PET-OMat-S (machine-learned potential) predicts that MgRh$_6$Ni (C2/m) has a volume of 13.9 Å³ per atom. DFT-r2SCAN gives Mo$_2$Al$_3$ (I4/mmm) (-1.2% biaxial strain in the (001) plane) a strain normal to the (001) plane of 1.026 %. optB86b-vdW+SOC gives MnAg$_2$Sn (Fm$\bar{3}$m) (on the lattice of MnPd2Sn) a density of states within about 0.2 eV of the Fermi level of 0.383 states/eV per atom, a largest spin moment on one atom of 3.692 μB and a largest orbital moment on one atom, in size of 0.018 μB. OFR2 gives FeTe (P63/mmc) a net magnetic moment of 0.92 μB per atom. vdW-DF-cx predicts that ordered Sc$_{0.625}$Ga$_{0.375}$N (C222) (remark: doubtful: it includes the strain energy of another functional's geometry) has an energy relative to the P2/m order of 10.11 meV/atom. DFT (LDA) gives Ba$_4$Bi$_2$S (I4/mmm) a computed smallest direct gap of 0.355 eV. PET-OMat-S (machine-learned potential) predicts that Li2MgSiTe4 (I-4) (on the lattice of Li2MgGeTe4) has a shear modulus (Hill average) of 11.50 GPa, a Young's modulus (Hill average) of 29.55 GPa, an elastic constant C11 of 33.24 GPa, an elastic constant C12 of 15.27 GPa, an elastic constant C13 of 18.81 GPa and an elastic constant C33 of 33.55 GPa. WC gives Ni$_2$Fe (P2/m) a net magnetic moment of 1.31 μB per atom. When Ni2Fe (alloy, Fm-3m) is measured, the saturation moment per atom is 1.444 μB (2 K, SQUID).